Calculated properties

formula	space group	system	method	remark	result	lab value
NiCo2GeSi2	P4mm, tetragonal	in the RuCo2GeSi2 lattice	DFT (r2SCAN)	-	average nearest-neighbor distance 2.434 Å; average of the 14 shortest interatomic distances from the Ni site 2.676 Å	-
2H-YCuO2	-	+1.6% strain along [0001], no Poisson relaxation	DFT (PBEsol)	without LO-TO splitting	maximum zone-center phonon frequency (no LO-TO splitting) 701 cm-1	-
ZrPd5	Cmmm, orthorhombic	-	DFT (PBEsol)	-	D(E) averaged from about 0.2 eV below to about 0.2 eV above EF 0.446 states/eV per atom	-
In5N4As	Imm2, orthorhombic	-	DFT (PBEsol)	-	polycrystalline transverse sound velocity 2.504 km/s; Debye temperature ΘD from the average sound velocity 322.5 K	-
CaPtCN	P4/nmm, tetragonal	-	hybrid DFT (HSE06)	-	D(E) averaged from about 0.2 eV below to about 0.2 eV above EF 0.170 states/eV per atom	-
Y5Zn	P4/mmm, tetragonal	-	vdW-DF3-opt1	-	E_f -0.11 eV per atom	-
rock-salt KCl	-	-	DFT (PBEsol)	-	elastic tensor component C44 6.46 GPa; ν_VRH 0.271; polycrystalline longitudinal sound velocity 3.958 km/s; polycrystalline transverse sound velocity 2.219 km/s; Debye temperature ΘD from the average sound velocity 235.6 K	C44 = 6.3 GPa (NaCl type, single crystal, 298 K), Poisson's ratio = 0.29 (rocksalt), longitudinal speed of sound = 3.928 km/s (rock salt, single crystal, 297 K, Hill average of single-crystal elastic constants, resonance), transverse speed of sound = 2.175 km/s (295 K, Voigt-Reuss-Hill average of measured elastic constants), Debye temperature = 233 K
HfTiNb8	Cmmm, orthorhombic	(010) in-plane biaxial strain of +3%	hybrid DFT (HSE06)	-	D(E) averaged from about 0.2 eV below to about 0.2 eV above EF 1.122 states/eV per atom	-
Hf3Nb5Ru4	I4/mmm, tetragonal	-2% strain applied along the [001] axis	DFT (r2SCAN)	-	strain averaged over the two transverse directions 0.663 %	-
Cd2MnI5Cl	Cm	-	DSH	-	largest atomic spin magnetic moment 4.693 μB	-
PrAuSn	P63mc	on the lattice of PrAuGe	DFT (r2SCAN)	-	net magnetic moment μ 0.70 μB/atom	-
CaLa2PtAl3Ge2	Amm2, orthorhombic	-	hybrid DFT (HSE06)	-	computed energy gap 0.00 eV	-
RhGaBr6	C2, monoclinic	-	PBEsol+DMFT	-	largest long-lived d-shell local moment in the paramagnetic state 0.000 μB; largest instantaneous d-shell magnetic moment 1.135 μB	-
rhombohedral ZnIn2S4	-	(0001) in-plane biaxial strain of +0.5%	r2SCAN+D3(BJ)	without LO-TO splitting	maximum zone-center phonon frequency (no LO-TO splitting) 372 cm-1	-
Li2BiSbTe4	P2/m	-	DFT (LDA)	doubtful	one-third of the trace of the high-frequency dielectric tensor 18.08; mean long-wavelength refractive index 4.252	-
TaNb2N	C2/m	-	MACE-MPA-0 (machine-learned potential)	-	bulk modulus 261 GPa	-
Ag4Sn2S2Te3Se	P1	-	PET-OMat-S (machine-learned potential)	-	lowest zone-center optical phonon frequency (negative if imaginary) 23.39 cm-1	-
Ta2IrCo5	Amm2, orthorhombic	-	PET-OMat-S (machine-learned potential)	without LO-TO splitting	maximum zone-center phonon frequency (no LO-TO splitting) 267 cm-1	-
SrCuBiF	P4/nmm, tetragonal	-	DFT (PBEsol)	without LO-TO splitting	maximum zone-center phonon frequency (no LO-TO splitting) 300 cm-1	-
Sc2LaSi6	P6/mmm, hexagonal	-	hybrid DFT (HSE06)	doubtful: it includes the strain energy of another functional's geometry	E_f -0.42 eV per atom	-
Hf3InB	Pm-3m, cubic	-	DFT (PBEsol)	-	D(E) averaged from about 0.2 eV below to about 0.2 eV above EF 0.492 states/eV per atom; Voigt–Reuss–Hill shear modulus 92.12 GPa; aggregate Young's modulus Y (VRH) 224.5 GPa; elastic tensor component C11 298.1 GPa; elastic tensor component C12 50.44 GPa; elastic tensor component C44 75.45 GPa	-
CdCN2	R-3m, rhombohedral	(0001) in-plane biaxial strain of +1%	r2SCAN+D3(BJ)-ATM	without LO-TO splitting	maximum zone-center phonon frequency (no LO-TO splitting) 2039 cm-1	-
Hf3TiRh4P4	P-43m, cubic	-	DD-r2SCANH	-	computed minimum direct band gap 1.779 eV	-
K4Be4AsP3	Imm2, orthorhombic	-	PET-MAD-S 1.6 (machine-learned potential)	-	Voigt–Reuss–Hill shear modulus 38.07 GPa; aggregate Young's modulus Y (VRH) 90.37 GPa; ν_VRH 0.187; polycrystalline longitudinal sound velocity 6.483 km/s; polycrystalline transverse sound velocity 4.023 km/s; Debye temperature ΘD from the average sound velocity 477.2 K	-